* BaSr₃In₄N₄ in I4mm: r2SCAN V/N 21.7 Å^3/atom
* Ga₅N₄Sb in Imm2: r2SCAN V/N 13.9 Å^3/atom
* YSc₂AlO₆ in R3: MACE-MPA-0 (machine-learned potential) V/N 12.7 Å^3/atom
* HfNi₃Zn₄ in I4/mmm: PBEsol V/N 13.2 Å^3/atom
* PdRuF₆ in R-3, +0.5% isotropic strain within the (0001) plane: r2SCAN V/N 13.0 Å^3/atom
* stibnite antimony trisulfide in Pnma: r2SCAN+D3(BJ) V/N 24.6 Å^3/atom; vs experiment: volume = 24.30 Å³/atom (diffraction)
* Al₈NP₇ in P-4m2: r2SCAN V/N 18.9 Å^3/atom
* NiAs-type PtSn: revTPSS V/N 19.9 Å^3/atom; vs experiment: volume = 19.81 Å³/atom (diffraction)
* Ti3Ag in Pm-3n: HSE06 V/N 16.7 Å^3/atom; vs experiment: Ti3Ag (P4/mmm): volume = 17.31 Å³/atom (diffraction)
* NaIn₂SbTe₂ in I-4m2: r2SCAN V/N 37.5 Å^3/atom
* GaAlN2 in P4/mmm, +2% biaxial strain in the (100) plane: PBEsol V/N 9.2 Å^3/atom
* Rh₂IrSb in I4/mmm: SevenNet-l3i5 (machine-learned potential) (remark: doubtful: it relaxed to a cell whose proportions differ from the given one's by over 8%) V/N 15.8 Å^3/atom
* YCuAl5 in P4/mmm: PBEsol V/N 17.5 Å^3/atom
* orthorhombic indium monosulfide: PBEsol V/N 23.1 Å^3/atom; vs experiment: volume = 23.29 Å³/atom (diffraction)
* Ga₆N₅P in P31m: PBEsol V/N 12.6 Å^3/atom
* Au₅In in R32: r2SCAN V/N 18.1 Å^3/atom